Simulation summary

With r2SCAN+rVV10, we obtain for monoclinic RbBiSnS3 (space group P21/m, #11) a hole mass (at 3° from c) of 0.77 m_e, a hole mass (along b) of 1.5 m_e and a hole mass (at 3° from the normal to the bc plane) of 15 m_e. Calculations on K3LiMo2O8 (space group P-3m1) with r2SCAN yield a hole mass (in the ab plane) of 3.5 m_e and a hole mass (along c) of 16 m_e. With r2SCAN, we obtain for beta-ZnP2 (space group P21/c, #14) a hole mass (along c) of 0.18 m_e, a hole mass (normal to the bc plane) of 0.91 m_e and a hole mass (along b) of 7.7 m_e. When it is measured, the hole mass is 4.27 m_e (along a, exciton reflectivity and transmission spectra). With r2SCAN+U, we obtain for triclinic Na2InVF6 (space group P1, #1) a hole mass (at 5° from [1−11]) of 2.6 m_e and a hole mass (at 10° from [11−1]) of 3.4 m_e. With r2SCAN+rVV10, we obtain for hexagonal ordered WTe0.5Se1.5 (space group P-6m2, #187) a hole mass (in the ab plane) of 0.60 m_e. Calculations on FrNaF2 (space group P4/nmm) with r2SCAN yield a hole mass (in the ab plane) of 1.3 m_e. With r2SCAN+rVV10, we obtain for monoclinic C15H16N2O5 (space group P21, #4) a hole mass (along b) of 2.3 m_e and a hole mass (along a) of 4.7 m_e. With r2SCAN+rVV10, we obtain for Ac2SnCl2 (space group P-3m1) a hole mass (in the ab plane) of 0.79 m_e and a hole mass (along c) of 4.5 m_e.